Computed values

compound  symmetry  system  theory  remark  volume [Å³/atom]  experimental value
CaGeO5Zr  C2/c, No. 15  +0.8% biaxial strain in the (001) plane  rigid-ion Morse (force field)  -  14  -
MgPb3Sn2Te6  C2/m  -  r2SCAN meta-GGA  -  33  -
Ba2Br5  Ibam, No. 72  -  GGA-PBEsol  -  31  -
Cs4AuCuAs2  C2/m  -  PET-MAD-S 1.6 (machine-learned potential)  -  36  -
Mg5Ni  P4/mmm, No. 123  -  optB88-vdW  -  20  -
Cd4S2SeTe  Cm, No. 8  -  Stillinger-Weber (force field)  -  28  -
Ba2H3Br  P-3m1  -  HSE06 hybrid DFT  -  22  volume 21.56 Å³/atom (diffraction)
Sr2CdBi2  Cmc21  -  GGA-PBEsol  -  34  -
HgMgTe2  I-42d, No. 122  at 2 GPa  HSE06 hybrid DFT  -  33  -
chalcopyrite GeMgP2  -  -  GGA-PBEsol  -  22  -
ZrPtNi4  F-43m  at 7.5 GPa  DFT-LDA  -  12  -
CaF6VZn  P312, No. 149  -  GGA-PBEsol  -  13  -
ErFe2Si2  I4/mmm, No. 139  -2% biaxial strain in the (001) plane  SevenNet-l3i5 (machine-learned potential)  -  15  -
As2Ba3N8O6P4  P-1, No. 2  -1.2% uniaxial strain along [001]  r2SCAN+SOC  -  14  -
Ga5In3N8  P3m1, No. 156  -  PET-OMAD-S (machine-learned potential)  -  13  -
S5SeZr3  R3, No. 146  -  DFT-LDA  -  22  -
AgF2Li  P6_3/mmc, No. 194  -  HSE06 hybrid DFT  -  11  -
Mn4TaTi  F-43m, No. 216  -  mBEEF  doubtful  13  -
MgS2Zn  Pna2_1, No. 33  +1% biaxial strain in the (001) plane  PET-OMat-S (machine-learned potential)  -  22  -
elpasolite F6InK2Na  -  -  PET-MAD-S 1.6 (machine-learned potential)  -  16  -
NiO6SeSr  P312, No. 149  at 2 GPa  SG4  -  12  -
AgCuSb  F-43m, No. 216  -  DFT-LDA  -  19  -
Mg2PN3  Cmc21  -2% biaxial strain in the (100) plane  PET-OMat-S (machine-learned potential)  -  11  unstrained Mg2PN3 (Cmc21): volume 10.87 Å³/atom (diffraction)
I4NaRb2Tl  P2/m, No. 10  -  HSE06 hybrid DFT  -  45  -
wurtzite BP  -  +0.75% biaxial strain in the (11-20) plane  r2SCAN meta-GGA  -  12  unstrained BP (F-43m): volume 11.68 Å³/atom (diffraction)
BaS3Ti  C2/m, No. 12  -  rev-vdW-DF2  -  23  BaS3Ti (P63/mmc): volume 22.92 Å³/atom (diffraction)
N2WZn  P6_3mc, No. 186  -  PET-OMat-S (machine-learned potential)  -  11  -
Li2O  P-3m1, No. 164  -  r2SCAN+rVV10  -  10  Li2O (Fm-3m): volume 8.23 Å³/atom (diffraction)
Mn5Si  Cmmm, No. 65  at 6 GPa  PET-OMat-S (machine-learned potential)  -  11  -
CdSSe2Zn2  I-4m2, No. 119  -  r2SCAN meta-GGA  -  23  -
Ag2BeBrI3  Cm, No. 8  -  r2SCAN meta-GGA  -  34  -
CoPdNi2  R3m  +2.4% biaxial strain in the (0001) plane  EAM (force field)  -  13  -